crystal & symmetry & system & method & remark & result & measured \\
\hline
ordered Zr$_{0.5}$Ti$_{0.5}$O$_2$ & Pc & +0.75% uniaxial strain along [100] & DFT (PBEsol) & - & average volume per atom 10.9 Å3/atom & - \\
HfTa$_2$WC$_4$ & R3m & - & MACE-MPA-0 (machine-learned potential) & - & lowest optical phonon frequency at Γ (imaginary shown as negative) 60.61 cm⁻¹ & - \\
Ag$_2$Au & P6$_3$/mmc & at 6 GPa & DFT (PBEsol) & - & lattice constant a 4.572 Å; c 5.445 Å; mean distance to the closest neighbouring atom 2.667 Å; mean radius of the first coordination shell around the silver site 2.891 Å & - \\
CaIrO3 & Cmcm & at 8 GPa & DFT (r2SCAN) & doubtful & density of states within about 0.2 eV of the Fermi energy 0.284 states/eV per atom; largest local magnetic moment (spin contribution) 0.620 Bohr magnetons & - \\
AgVO$_3$ & C2/c & - & DFT (PBE) & - & average volume per atom 16.1 Å3/atom & volume = 14.08 Å³/atom (diffraction) \\
Dy2CoP2 & P-3m1 & - & DFT (PBE) & - & ΔH$_f$ -1.26 eV per atom & - \\
ordered BaZr$_{0.5}$Ti$_{0.5}$O$_3$ & P4/mmm & -1.5% biaxial strain in the (110) plane & DFT (r2SCAN) & - & computed electronic band gap 2.64 eV & unstrained BaZr0.5Ti0.5O3 (alloy, Pm-3m): band gap = 3.3 eV (diffuse reflectance) \\
GeTi$_2$O$_6$ & C2 & - & mBJ & doubtful & directional harmonic mean hole mass ⟨1/m$_h$*⟩⁻¹ 3.663 m_e & - \\